{"compound": "MoB2", "space_group": "I41/amd", "lab value": "MoB2 (P6/mmm): volume = 8.36 Å³/atom (diffraction)", "method": "r2SCAN meta-GGA", "volume [Å³ per atom]": 9}
{"compound": "YAgO2", "space_group": "P6_3/mmc, no. 194", "method": "DFT-LDA", "theoretical smallest direct gap [eV]": 2.983}
{"compound": "Li2LaBiSe2S2", "space_group": "P2/m, no. 10", "method": "r2SCAN meta-GGA", "density [g/cm³]": 5.076, "mean distance to the nearest neighbour [Å]": 2.818, "lattice constant a [Å]": 6.844, "lattice constant b [Å]": 4.150, "lattice constant c [Å]": 7.133, "β of the conventional cell [°]": 109.5}
{"compound": "BaMg3La2", "space_group": "P4/mmm, no. 123", "system": "-4.5% uniaxial strain along [110], other dimensions held", "method": "DFT-LDA", "density of states within about 0.2 eV of the Fermi level [states/eV per atom]": 0.874, "energy relative to the unstrained cell [meV/atom]": 14.38, "uniaxial stress, positive in tension [GPa]": -3.312}
{"compound": "Os2B3", "space_group": "P6_3/mmc, no. 194", "method": "r2SCAN meta-GGA", "volume [Å³ per atom]": 10}
{"compound": "BePb3S4", "space_group": "I-42m, no. 121", "method": "HLE17", "theoretical band gap [eV]": 1.2}
{"compound": "NiCdGa", "space_group": "Amm2, no. 38", "method": "GGA-PBEsol", "density of states within about 0.2 eV of the Fermi level [states/eV per atom]": 0.437, "shear modulus (Hill average) [GPa]": 44.78, "Young's modulus (Hill average) [GPa]": 117.3, "Poisson's ratio (Hill average)": 0.309, "longitudinal speed of sound in a polycrystal [km/s]": 4.506, "transverse speed of sound in a polycrystal [km/s]": 2.367}
{"compound": "BiF3", "space_group": "Cmcm, no. 63", "method": "r²SCAN+D3(BJ)", "remark": "without LO-TO splitting", "highest zone-center phonon [cm⁻¹]": 431}
{"compound": "Ni4GaAs3", "space_group": "P-6m2, no. 187", "method": "PET-OMat-S (machine-learned potential)", "volume [Å³ per atom]": 14}
{"compound": "B-type Y2O3", "system": "+2.25% uniaxial strain along [100]", "lab value": "Y2O3 (C2/m): a = 13.892, b = 3.494, c = 8.614 Å (synchrotron powder XRD, on the paper's own axes); unstrained Y2O3 (monoclinic, C2/m): density = 5.41 g/cm³ (theoretical (X-ray) density)", "method": "HSE06 hybrid DFT", "lattice constant a [Å]": 14.25, "lattice constant b [Å]": 3.452, "lattice constant c [Å]": 8.567, "density [g/cm³]": 5.433, "mean distance to the nearest neighbour [Å]": 2.233, "shortest distance from Y to its first shell of neighbours [Å]": 2.193}
{"compound": "NbMoCN", "space_group": "R3m, no. 160", "method": "HSE06 hybrid DFT", "remark": "without LO-TO splitting", "highest zone-center phonon [cm⁻¹]": 731}
{"compound": "WMo2", "space_group": "P-1", "method": "r2SCAN meta-GGA", "theoretical band gap [eV]": 0.0}